Computed values

Formula & Space group & Theory & Calculated energy band gap [eV] & observed \\
\hline
double perovskite Y$_{2}$CoMnO$_{6}$ & - & DFT-HSE06 & 2.60 & - \\
C$_{9}$H$_{11}$ClCuN$_{6}$ & Pmn2$_{1}$ & DFT-HSE06 & 3.86 & - \\
NaF2 & Immm & DFT-r2SCAN & 2.24 & - \\
Na$_{2}$Tl$_{3}$RuO$_{6}$ & C2/m & DFT-r2SCAN & 0.00 & - \\
ordered W$_{0.5}$Mo$_{0.5}$S$_{2}$ & P$\bar{6}$m2 & GW (G0W0 from r2SCAN) & 1.38 & W0.5Mo0.5S2 (alloy, P63/mmc): band gap = 1.4 eV (photoluminescence at ambient conditions) \\
NpCl5 & I4/m & DFT-HSE06 & 2.85 & - \\
CuPH$_{2}$Se$_{4}$ & P1 & DFT-HSE06 & 2.18 & - \\
SrAlPuO$_{6}$ & P$\bar{3}$1c & DFT-HSE06 & 2.91 & - \\
CaBiSbO$_{6}$ & P$\bar{3}$1c & DFT-HSE06 & 3.27 & - \\
C$_{9}$H$_{6}$OS & Pc & DFT-HSE06 & 3.53 & - \\
Rb4ScNp3S8 & R-3m & DFT-HSE06 & 1.22 & - \\
K$_{2}$Tl$_{3}$InI$_{6}$ & C2/m & r2SCAN+rVV10 & 2.32 & - \\
SrOs$_{2}$O$_{8}$ & C2/m & DFT-HSE06 & 1.17 & - \\
LaRhIrSb2 & P4/nmm & DFT-r2SCAN & 0.00 & - \\
K$_{3}$Ag$_{2}$Cl$_{7}$ & I4/mmm & DFT-HSE06 & 0.00 & - \\
Ta$_{2}$PtAl & Immm & DFT-r2SCAN & 0.00 & - \\